Computed values

## Mg2TiGeO6 [No. 146], at p = 5 GPa
PBE results
hole conductivity effective mass (directional harmonic mean): 1.538 mₑ

## InBAs2 [No. 115], biaxially strained by +1.5% in the (001) plane
PET-OMAD-S (machine-learned potential) results
remark: without LO-TO splitting
top zone-centre optical mode: 557 cm-1

## zincite (ZnO)
LDA results
volume per atom: 11.5 Å3/atom
expt.: volume 11.90 Å³/atom (298 K, diffraction)

## Cs3Cl2I [No. 187]
LDA results
theoretical band gap: 3.29 eV

## CuAg7O4 [No. 166]
MACE-MPA-0 (machine-learned potential) results
volume per atom: 17.9 Å3/atom

## BaBeSe2 [No. 156]
PBE results
heat of formation: -0.91 eV per atom

## Ca4SeTe3 [No. 115]
rSCAN results
remark: doubtful: it includes the strain energy of another functional's geometry
heat of formation: -1.72 eV per atom

## V2O5 [No. 139], lattice fixed to that of Ta2O5
PBE results
average nearest-neighbour interatomic distance: 1.919 Å
mean distance between the vanadium site and the 5 closest atoms: 1.930 Å

## rock-salt InAs [Fm-3m]
PET-OMAD-S (machine-learned potential) results
remark: without LO-TO splitting
top zone-centre optical mode: 125 cm-1
expt.: InAs (zincblende, F-43m): highest zone-centre phonon 217.4 cm⁻¹ (300 K, polarized micro-Raman)

## NaLi2F3 [No. 71]
PBE results
electron effective mass: 0.69 mₑ

## ZrN [No. 194]
SCAN results
remark: doubtful: it includes the strain energy of another functional's geometry
heat of formation: -1.96 eV per atom
expt.: ZrN (Fm-3m): formation enthalpy -87 kcal/mol, or -1.89 eV/atom (298 K)

## MoAl5 [No. 182]
PW91 results
theoretical band gap: 0.00 eV

## KFe2S6 [No. 227], at p = 8 GPa
PBE results
remark: not the ground state
DOS near E_F (about ±0.4 eV): 0.753 states/eV per atom
spin polarization ratio near the Fermi energy: -25.26 %
maximum spin magnetic moment on a single atom: 1.277 Bohr magnetons

## KLaSn2O6 [P4/mmm]
PBEsol results
remark: doubtful
hole conductivity effective mass (directional harmonic mean): 1.868 mₑ

## MgCdZnO3 [No. 8], biaxially strained by +1.5% in the (001) plane
rSCAN results
theoretical band gap: 1.21 eV

## Pb2ZrSnO6 [No. 38]
SevenNet-l3i5 (machine-learned potential) results
volume per atom: 14.8 Å3/atom

## PtNi3 [P2/m]
LAK results
remark: doubtful
volume per atom: 12.9 Å3/atom

## Ti4CN3 [No. 166]
PET-OMAD-S (machine-learned potential) results
volume per atom: 9.4 Å3/atom

## CoFe [No. 166]
LDA results
total magnetic moment per atom: 2.11 μ_B/atom
expt.: Fe0.5Co0.5 (Pm-3m): saturation moment per atom 2.42 μB (magnetization)

## NaCl-type AgI
GW (G0W0 from PBE) results
theoretical direct band gap: 3.588 eV
expt.: AgI (P63mc): band gap 2.8 eV

## Sc2GaN3 [Immm], at 5 GPa
r2SCAN results
theoretical direct band gap: 2.111 eV

## O3-NaCrO2 [R-3m], -1% uniaxial strain along [1-100]
PBEsol results
remark: not the ground state
mean strain normal to the load axis: 0.235 %

## Al2PAs [No. 160]
PBE results
compression modulus: 75 GPa

## GeSSe, 2D sheet
vdW-DF-C09 results
remark: doubtful: the gap is so narrow that the bands may be crossed or inverted
theoretical direct band gap: 0.081 eV